Calculated properties

Sn₄Ir [C2/m], neutral interstitial H atom (Hᵢ), 30-atom cell | r2SCAN+SOC | density of states within about 0.4 eV of the Fermi energy 0.318 states/eV per atom
Cu₂YMg₂Ge₂(112̄0) surface [R3̄m], 4.2 Å film | r2SCAN meta-GGA | surface energy σ 0.97 J/m²
PdAuAgIn [I-4m2] | r2SCAN meta-GGA | density of states within about 0.4 eV of the Fermi energy 0.344 states/eV per atom | shear modulus (VRH average) 25.37 GPa | VRH Young's modulus 71.44 GPa | c11 152.8 GPa | c12 105.0 GPa | c13 126.0 GPa
Ga₂Ag₂GeO₆ [C2/m] | r2SCAN meta-GGA | volume per atom 12.7 Å^3/atom
SnZn₂Si₂O₈ [C2/m], neutral Zn on the Si site (Zn(Si)), 26-atom cell | DD-RSH-CAM | calculated E_LUMO − E_HOMO 2.647 eV | total spin moment per cell 2 μ_B | maximum spin magnetic moment on a single atom 0.850 μ_B
InK₃P₂ [C2/c], S replacing P (S(P)), 1 in 8 | r2SCAN meta-GGA | substitution energy E_sub -0.66 eV
ZrY₂P₃(100) surface [I4/mmm], 3.9 Å film | HSE06 hybrid DFT | density of states within about 0.2 eV of the Fermi energy 0.224 states/eV per atom
AlV₂F₉ [P3̄m1], Mn replacing vanadium (Mn(V)), 1 in 6 | r2SCAN meta-GGA | total spin moment per cell 14 μ_B | maximum spin magnetic moment on a single atom 4.207 μ_B
BaRh2Ge2 [I4/mmm], (101) surface, 7.9 Å film | BEEF-vdW (remark: doubtful: it includes the strain energy of another functional's geometry) | surface energy σ 1.10 J/m²
Si₆CGe₅ [Pm], neutral vacant Si site (Va(Si)) (site 2 of 6), 24-atom cell | rev-vdW-DF2 | density of states within about 0.4 eV of the Fermi energy 0.195 states/eV per atom
WAs₂ [C2/m], Re replacing W (Re(W)), 1 in 12 | r2SCAN meta-GGA | cell parameter a 9.062 Å | unit cell dimension b 3.348 Å | cell parameter along the c axis 7.714 Å | doped-site bond distance d_avg, averaged over the 11 nearest neighbours 2.804 Å | ΔV/V (per-atom volumes) -0.258 %
AlPd₅Hf [P4/mmm] | mTASK | density of states within about 0.4 eV of the Fermi energy 0.165 states/eV per atom
CsBC4N4 [C2/c], Cd substituting for B, 1 in 4 | r2SCAN meta-GGA | total spin moment per cell 1 μ_B | maximum spin magnetic moment on a single atom 0.112 μ_B
AlB2-type HfB₂(101̄1) surface, 14.9 Å film | GGA-PBEsol | calculated bandgap 0.00 eV; vs measured: bulk HfB2 (P6/mmm): band gap 0 eV (a metal, no gap)
HgCu₂I₄ [P4̄2m], neutral interstitial H atom (Hᵢ), 28-atom cell | DD-RSH-CAM | calculated maximum gap around the Fermi energy 1.940 eV | calculated E_LUMO − E_HOMO 1.940 eV | total spin moment per cell 1 μ_B | maximum spin magnetic moment on a single atom 0.236 μ_B; vs measured: HgCu2I4 (I-42m): band gap 1.96 eV (film, optical measurement)
CuIrBa₂ [R3m], neutral vacant Cu site (Va(Cu)), 28-atom cell | DFT-LDA | density of states within about 0.4 eV of the Fermi energy 0.710 states/eV per atom
eta-Ta₂N₃ | GGA-PBEsol | density of states within about 0.4 eV of the Fermi energy 0.280 states/eV per atom
SnPdZr(001) surface [Pnma], 11.8 Å film | MACE-MPA-0 (machine-learned potential) (remark: doubtful) | surface energy σ 1.29 J/m²
LaIr2In2 [I4/mmm], (100) surface, 6.4 Å film | r2SCAN+SOC | work function φ 4.06 eV
Ga₃InPb₂O₈ [R3̄m] | HSE06 hybrid DFT | calculated bandgap 2.70 eV
RbFeS2 [C2/m], Te substituting for S (2-fold site), 1 in 20 | N12-SX | calculated maximum gap around the Fermi energy 1.829 eV | calculated E_LUMO − E_HOMO 1.829 eV | total spin moment per cell 0.000 μ_B | maximum spin magnetic moment on a single atom 3.085 μ_B
FeReP [Pnma] | GGA-PBEsol | calculated bandgap 0.00 eV
NbTiSi₄(110) surface [F222], 4.1 Å film | GGA-PBEsol (remark: doubtful) | density of states within about 0.2 eV of the Fermi energy 0.749 states/eV per atom
Hf₃Al₂Sr₃O₁₂ [R3] | r2SCAN meta-GGA | cell parameter a 9.170 Å | cell parameter along the c axis 10.87 Å